{"formula": "GeZrO₃", "sg": "Pm-3m", "xc": "rev-vdW-DF2+U", "onset of strong absorption (10 per μm) [eV]": 2.498, "reflectance at 589 nm [%]": 30.82, "refractive index at 589 nm": 3.474, "extinction coefficient at 589 nm": 0.266, "refractive index at 193 nm": 1.480, "extinction coefficient at 193 nm": 1.524}
{"formula": "RbLiSiF6", "sg": "P312", "xc": "DFT-HSE06", "volume [Å³ per atom]": 14.9}
{"formula": "Au3BiTe4", "sg": "C2/m", "xc": "DFT-HSE06", "computed band gap [eV]": 0.00}
{"formula": "Ir₂CoZn intermetallic", "sg": "C2/m", "case": "120° spiral magnetic order", "xc": "DFT-r2SCAN", "net moment [μB per atom]": 0.00}
{"formula": "RhNi7", "sg": "Fm-3m", "case": "-2.4% biaxial strain in the (001) plane", "xc": "DFT-PBEsol", "density [g/cm³]": 10.01, "mean distance to the nearest neighbour [Å]": 2.428, "shortest distance from Rh to its first shell of neighbours [Å]": 2.428, "longest distance from Rh to its first shell of neighbours [Å]": 2.493, "strain normal to the (001) plane [%]": 2.754}
{"formula": "In₄AlN₄As", "sg": "R3m", "case": "under uniaxial strain of +2.4% in the [0001] direction", "xc": "DFT-r2SCAN", "uniaxial stress, positive in tension [GPa]": 4.661}
{"formula": "Ta2CoB2", "sg": "Immm", "case": "on the lattice of Mo2CoB2", "xc": "DFT (LDA)", "density of states within about 0.2 eV of the Fermi level [states/eV per atom]": 0.531}
{"formula": "I₂Br", "sg": "C2", "case": "under uniaxial strain of +1% in the [100] direction", "xc": "evGW0@r2SCAN", "remark": "doubtful: the step to a band edge, which was taken from another method's bands, may not hold here", "computed band gap [eV]": 2.77}
{"formula": "C4Cl4S3", "sg": "P-1", "case": "at 4.5 GPa", "experimental value": "C4Cl4S3 (P-1) at ambient pressure: volume = 21.18 Å³/atom (180 K, diffraction)", "xc": "r2SCAN+D3(BJ)", "volume [Å³ per atom]": 17.0}
{"formula": "MgCd4Zn3S8", "sg": "P3m1", "xc": "DFT-r2SCAN", "energy of formation [eV per atom]": -0.94}
{"formula": "Li3CuCl6", "sg": "R3", "xc": "PBEsol+U+D3(BJ)", "largest spin moment on one atom [μB]": 0.686}
{"formula": "C20H16Br4FeS8Se8", "sg": "P-1", "xc": "rVV10", "longest distance from H to its first shell of neighbours [Å]": 1.100}
{"formula": "C14H6Br2O2", "sg": "P-1", "case": "at 8 GPa", "xc": "GW (G0W0@PBEsol)", "computed smallest direct gap [eV]": 2.082}
{"formula": "IrCo₅ intermetallic", "sg": "P-62m", "xc": "DFT-r2SCAN", "lattice constant a [Å]": 4.398, "lattice constant c [Å]": 4.085, "density [g/cm³]": 11.82, "mean distance to the nearest neighbour [Å]": 2.508}
{"formula": "strontium calcium cobalt sulfide Sr₂CaCoS₆", "sg": "P2₁/c", "xc": "DFT-r2SCAN", "elastic Debye temperature [K]": 319.6}
{"formula": "Hf4ZrS10", "sg": "C2/m", "case": "+1.5% shear strain between [010] and [001]", "xc": "HSE06+D3(BJ)", "computed smallest direct gap [eV]": 1.800}